HgMgSeTe (R3m, rhombohedral) | PBEsol | formation enthalpy: -0.53 eV/atom
UCu5 (F-43m) | r2SCAN+SOC | formation enthalpy: 0.08 eV/atom
PtMo2Si2 (C2/m, monoclinic) | PBEsol | formation enthalpy: -0.36 eV/atom
Sc4AsTe4 (C2/m, monoclinic) | r2SCAN | formation enthalpy: -1.49 eV/atom
NaLiNb2Se4 (P-3m1, trigonal) | mBEEF | formation enthalpy: -1.09 eV/atom
Ca2GaSe4 (P21/c, monoclinic) | PBEsol | formation enthalpy: -1.31 eV/atom
NbMoGa6 (P4/mmm) | OFR2 (remark: doubtful: it includes the strain energy of another functional's geometry) | formation enthalpy: -0.20 eV/atom
AuSnBi (F-43m, cubic) | RPA@r2SCAN | formation enthalpy: 0.01 eV/atom
V3S5Se (P3m1, trigonal) | r2SCAN+D3(BJ) | formation enthalpy: -1.05 eV/atom
BiTe (P63/mmc, hexagonal) | PBEsol | formation enthalpy: -0.06 eV/atom; vs measured: BiTe (P-3m1): formation enthalpy -34 kJ/mol (298 K, EMF of concentration cells)
LaAuZn2Si (Imm2, orthorhombic) | SCAN (remark: doubtful: it includes the strain energy of another functional's geometry) | formation enthalpy: -0.65 eV/atom
ZnHg4SeTe4 (Imm2, orthorhombic) | PBEsol | formation enthalpy: -0.20 eV/atom
Au8AgPb2 (C2/m, monoclinic) | PET-OMAD-S (machine-learned potential) | formation enthalpy: 0.01 eV/atom
PbCuF4 (C2/m) | LAK (remark: doubtful: it includes the strain energy of another functional's geometry) | formation enthalpy: -2.45 eV/atom
WAg3 (Pm-3m, cubic) | PBEsol | formation enthalpy: 0.95 eV/atom
In8Sb2AsP3 (Pm) | HSE06 | formation enthalpy: -0.05 eV/atom
Zr6GaP2 (P-62m, hexagonal) | HSE06 | formation enthalpy: -0.97 eV/atom
KRuAlH6 (P312, trigonal) | r2SCAN | formation enthalpy: -0.31 eV/atom
PtCoAl (C2/m) | MACE-MPA-0 (machine-learned potential) | formation enthalpy: -0.58 eV/atom
IrNi3Ag6Al2 (P3m1, trigonal) | r2SCAN+rVV10 | formation enthalpy: 0.16 eV/atom
CaMgAuSi2 (I-4m2, tetragonal) | r2SCAN-L | formation enthalpy: -0.45 eV/atom
AuHg2GaTe4 (I-42m, tetragonal) | PBEsol+D3(BJ) (remark: doubtful: it includes the strain energy of another functional's geometry) | formation enthalpy: -0.08 eV/atom
Nb2CrRu (Fm-3m, cubic) | r2SCAN | formation enthalpy: -0.14 eV/atom
LiNbTe2 (P63/mmc) | r2SCAN | formation enthalpy: -0.78 eV/atom
Y5P4Sb (R-3m, rhombohedral) | PBEsol | formation enthalpy: -1.57 eV/atom
NiTi2Te4 (C2/m, monoclinic) | r2SCAN | formation enthalpy: -0.65 eV/atom
Sr2Ca2SbBiO (I4mm, tetragonal) | SevenNet-0+D3(BJ) (machine-learned potential) | formation enthalpy: -1.68 eV/atom
Pb2HgS2Cl2 (C2/m, monoclinic) | SCAN+rVV10 | formation enthalpy: -0.77 eV/atom
In2GeSTe2 (P3m1, trigonal) | HSE06 | formation enthalpy: -0.24 eV/atom
CaLaNi2Si4 (Amm2, orthorhombic) | N12 | formation enthalpy: -0.80 eV/atom
In2Ga2PAsSb2 (Amm2, orthorhombic) | MACE-MPA-0 (machine-learned potential) | formation enthalpy: -0.18 eV/atom
Ge2H12Ga2N2 (P21/c, monoclinic) | vdW-DF3-opt1 (remark: doubtful: it includes the strain energy of another functional's geometry) | formation enthalpy: -0.09 eV/atom